DFT results

formula & symmetry & system & method & remark & result & experiment \\
\hline
V6WCr & P4/mmm & - & SevenNet-l3i5 (machine-learned potential) & - & shear modulus (Hill average) 38.86 GPa; Young's modulus (Hill average) 109.6 GPa; elastic constant C11 249.5 GPa; elastic constant C12 193.1 GPa; elastic constant C13 169.7 GPa; elastic constant C33 262.7 GPa & - \\
In6GaP2Sb5 & R3m & - & MACE-MPA-0 (machine-learned potential) & - & shear modulus (Hill average) 18.64 GPa; Young's modulus (Hill average) 49.15 GPa; elastic constant C11 74.78 GPa; elastic constant C12 32.01 GPa; elastic constant C13 26.75 GPa; elastic constant C33 84.94 GPa & - \\
Ba₂CoOsO₆ & No. 225 & - & SevenNet-0 (machine-learned potential) & - & shear modulus (Hill average) 34.00 GPa; Young's modulus (Hill average) 91.15 GPa; Poisson's ratio (Hill average) 0.341; longitudinal speed of sound in a polycrystal 4.328 km/s; transverse speed of sound in a polycrystal 2.128 km/s; elastic Debye temperature 297.2 K & - \\
SrSi₄O₉ & No. 188 & cell parameters taken from BaSi₄O₉ & SevenNet-l3i5 (machine-learned potential) & - & shear modulus (Hill average) 66.49 GPa; Young's modulus (Hill average) 167.8 GPa; elastic constant C11 192.9 GPa; elastic constant C12 55.76 GPa; elastic constant C13 75.35 GPa; elastic constant C33 280.0 GPa & - \\
LaTlInAsSe₄ & No. 10 & - & PET-MAD-S 1.6 (machine-learned potential) & - & shear modulus (Hill average) 19.95 GPa; Young's modulus (Hill average) 51.20 GPa; Poisson's ratio (Hill average) 0.283; longitudinal speed of sound in a polycrystal 3.286 km/s; transverse speed of sound in a polycrystal 1.808 km/s; elastic Debye temperature 195.6 K & - \\
CsClF₆ & No. 166 & - & SevenNet-0 (machine-learned potential) & - & shear modulus (Hill average) 5.03 GPa; Young's modulus (Hill average) 13.49 GPa; elastic constant C11 24.21 GPa; elastic constant C12 11.00 GPa; elastic constant C13 8.70 GPa; elastic constant C33 21.58 GPa & - \\
PtPd₂Cu₉ & No. 123 & - & PET-OMat-S (machine-learned potential) & - & shear modulus (Hill average) 57.56 GPa; Young's modulus (Hill average) 154.2 GPa; elastic constant C11 202.5 GPa; elastic constant C12 138.9 GPa; elastic constant C13 139.4 GPa; elastic constant C33 201.6 GPa & - \\
Sc₅Ta₄S & No. 139 & - & DFT (PBEsol) & - & shear modulus (Hill average) 48.20 GPa; Young's modulus (Hill average) 123.2 GPa; elastic constant C11 158.0 GPa; elastic constant C12 75.47 GPa; elastic constant C13 65.33 GPa; elastic constant C33 117.4 GPa & - \\
V₄MoSi₃C₈ & No. 156 & - & PET-OMat-S (machine-learned potential) & - & shear modulus (Hill average) 70.04 GPa; Young's modulus (Hill average) 187.7 GPa; elastic constant C11 302.4 GPa; elastic constant C12 131.9 GPa; elastic constant C13 133.8 GPa; elastic constant C33 361.4 GPa & - \\
Ti₅BSn₃ & No. 193 & - & SevenNet-0 (machine-learned potential) & - & shear modulus (Hill average) 46.91 GPa; Young's modulus (Hill average) 123.8 GPa; elastic constant C11 178.7 GPa; elastic constant C12 87.56 GPa; elastic constant C13 83.97 GPa; elastic constant C33 161.9 GPa & - \\
In₈Ge₃ & No. 12 & - & PET-OMAD-S (machine-learned potential) & doubtful: it relaxed to a cell whose proportions differ from the given one's by over 8% & shear modulus (Hill average) 7.34 GPa; Young's modulus (Hill average) 20.84 GPa; Poisson's ratio (Hill average) 0.419; longitudinal speed of sound in a polycrystal 2.688 km/s; transverse speed of sound in a polycrystal 1.005 km/s; elastic Debye temperature 118.4 K & - \\
Hf₂CuAs₄ & No. 115 & - & PET-MAD-S 1.6 (machine-learned potential) & - & shear modulus (Hill average) 51.30 GPa; Young's modulus (Hill average) 132.8 GPa; elastic constant C11 189.3 GPa; elastic constant C12 89.94 GPa; elastic constant C13 73.31 GPa; elastic constant C33 137.5 GPa & - \\
TiPt2Al & P4/mmm & - & DFT (PBEsol) & doubtful: differences from other cells or methods may come from unequal k-meshes, smearings or other settings & shear modulus (Hill average) 80.30 GPa; Young's modulus (Hill average) 213.8 GPa; elastic constant C11 298.3 GPa; elastic constant C12 142.1 GPa; elastic constant C13 185.5 GPa; elastic constant C33 284.3 GPa & - \\
V₄C₂AsSe & No. 187 & - & MACE-MPA-0 (machine-learned potential) & - & shear modulus (Hill average) 95.90 GPa; Young's modulus (Hill average) 239.2 GPa; elastic constant C11 286.4 GPa; elastic constant C12 69.73 GPa; elastic constant C13 117.6 GPa; elastic constant C33 235.0 GPa & - \\
BaSrCd₄O₆ & No. 12 & - & PET-OMat-S (machine-learned potential) & - & shear modulus (Hill average) 29.47 GPa; Young's modulus (Hill average) 80.52 GPa; Poisson's ratio (Hill average) 0.366; longitudinal speed of sound in a polycrystal 4.500 km/s; transverse speed of sound in a polycrystal 2.069 km/s; elastic Debye temperature 278.4 K & - \\
CoNi₄Ag₃ & No. 99 & - & EAM (force field) & - & shear modulus (Hill average) 39.30 GPa; Young's modulus (Hill average) 106.4 GPa; Poisson's ratio (Hill average) 0.353; longitudinal speed of sound in a polycrystal 4.295 km/s; transverse speed of sound in a polycrystal 2.046 km/s; elastic Debye temperature 286.7 K & - \\
RuCo₄Ga₃ & No. 123 & - & PET-OMat-S (machine-learned potential) & - & shear modulus (Hill average) 75.38 GPa; Young's modulus (Hill average) 198.6 GPa; elastic constant C11 272.0 GPa; elastic constant C12 95.84 GPa; elastic constant C13 170.4 GPa; elastic constant C33 214.7 GPa & - \\
Y₃Co₂Zn & No. 123 & - & PET-OMat-S (machine-learned potential) & - & shear modulus (Hill average) 28.06 GPa; Young's modulus (Hill average) 74.06 GPa; elastic constant C11 118.4 GPa; elastic constant C12 46.51 GPa; elastic constant C13 52.21 GPa; elastic constant C33 84.33 GPa & - \\
Ir₇Hg & No. 225 & cell parameters taken from Ir₇In & r2SCAN meta-GGA & - & shear modulus (Hill average) 166.2 GPa; Young's modulus (Hill average) 428.6 GPa; elastic constant C11 505.2 GPa; elastic constant C12 255.5 GPa; elastic constant C44 201.4 GPa; Poisson's ratio (Hill average) 0.289 & - \\
SrCoGaO₆ & No. 149 & - & PET-OMat-S (machine-learned potential) & - & shear modulus (Hill average) 29.33 GPa; Young's modulus (Hill average) 78.78 GPa; elastic constant C11 144.4 GPa; elastic constant C12 87.61 GPa; elastic constant C13 58.20 GPa; elastic constant C33 92.29 GPa & - \\
Al₇N₅As₂ & No. 160 & - & MACE-MPA-0 (machine-learned potential) & - & shear modulus (Hill average) 26.20 GPa; Young's modulus (Hill average) 71.74 GPa; elastic constant C11 187.4 GPa; elastic constant C12 71.96 GPa; elastic constant C13 42.61 GPa; elastic constant C33 146.1 GPa & - \\
La₃RhZn₃Sn₂ & No. 189 & - & PET-MAD-S 1.6 (machine-learned potential) & - & shear modulus (Hill average) 31.01 GPa; Young's modulus (Hill average) 78.42 GPa; elastic constant C11 77.47 GPa; elastic constant C12 32.97 GPa; elastic constant C13 45.20 GPa; elastic constant C33 112.0 GPa & - \\
LuI₃O₉ & No. 14 & cell parameters taken from EuI₃O₉ & CHGNet 0.3.0 (machine-learned potential) & - & shear modulus (Hill average) 13.13 GPa; Young's modulus (Hill average) 31.24 GPa; Poisson's ratio (Hill average) 0.189; longitudinal speed of sound in a polycrystal 2.497 km/s; transverse speed of sound in a polycrystal 1.546 km/s; elastic Debye temperature 200.3 K & - \\
Au₈Ag₃ & No. 12 & - & EAM (force field) & - & shear modulus (Hill average) 31.96 GPa; Young's modulus (Hill average) 89.70 GPa; Poisson's ratio (Hill average) 0.403; longitudinal speed of sound in a polycrystal 3.397 km/s; transverse speed of sound in a polycrystal 1.368 km/s; elastic Debye temperature 180.2 K & - \\
Ga₂AlAs₂Sb & No. 156 & - & DFT (PBEsol) & - & shear modulus (Hill average) 33.80 GPa; Young's modulus (Hill average) 85.97 GPa; elastic constant C11 110.5 GPa; elastic constant C12 44.30 GPa; elastic constant C13 30.63 GPa; elastic constant C33 133.3 GPa & - \\
Sc₂W₂BC₂ & No. 1 & - & SevenNet-0 (machine-learned potential) & - & shear modulus (Hill average) 56.30 GPa; Young's modulus (Hill average) 148.0 GPa; Poisson's ratio (Hill average) 0.314; longitudinal speed of sound in a polycrystal 4.949 km/s; transverse speed of sound in a polycrystal 2.577 km/s; elastic Debye temperature 358.1 K & - \\
TiGeO₄ & No. 119 & - & rigid-ion Morse (force field) & - & shear modulus (Hill average) 92.62 GPa; Young's modulus (Hill average) 242.6 GPa; elastic constant C11 380.2 GPa; elastic constant C12 171.4 GPa; elastic constant C13 158.3 GPa; elastic constant C33 238.6 GPa & - \\
antifluorite magnesium stannide & No. 225 & - & r2SCAN meta-GGA & - & shear modulus (Hill average) 36.36 GPa; Young's modulus (Hill average) 86.59 GPa; elastic constant C11 88.53 GPa; elastic constant C12 25.69 GPa; elastic constant C44 40.09 GPa & shear modulus = 34.2 GPa (single crystal, isotropic average of measured single-crystal elastic constants), C11 = 82 GPa, C12 = 20.8 GPa (300 K), C44 = 36.6 GPa (sound velocities) \\
La₃RhS₂ & No. 139 & - & DFT (PBEsol) & - & shear modulus (Hill average) 35.26 GPa; Young's modulus (Hill average) 92.15 GPa; elastic constant C11 109.0 GPa; elastic constant C12 72.46 GPa; elastic constant C13 47.96 GPa; elastic constant C33 163.8 GPa & - \\
RbCaSbBr₆ & No. 163 & - & PET-OMat-S (machine-learned potential) & - & shear modulus (Hill average) 4.12 GPa; Young's modulus (Hill average) 10.89 GPa; highest zone-centre vibration of the computed cell 219.3 cm⁻¹; energy relative to the P312 order -0.129 meV/atom; Poisson's ratio (Hill average) 0.322; longitudinal speed of sound in a polycrystal 2.195 km/s & - \\
CaNiN & P42/mmc & - & PET-OMat-S (machine-learned potential) & - & shear modulus (Hill average) 57.41 GPa; Young's modulus (Hill average) 146.7 GPa; elastic constant C11 292.9 GPa; elastic constant C12 56.99 GPa; elastic constant C13 48.63 GPa; elastic constant C33 148.2 GPa & - \\
CoPt₂Ni₅ & No. 139 & - & EAM (force field) & - & shear modulus (Hill average) 59.55 GPa; Young's modulus (Hill average) 161.2 GPa; elastic constant C11 246.8 GPa; elastic constant C12 157.8 GPa; elastic constant C13 164.0 GPa; elastic constant C33 196.9 GPa & - \\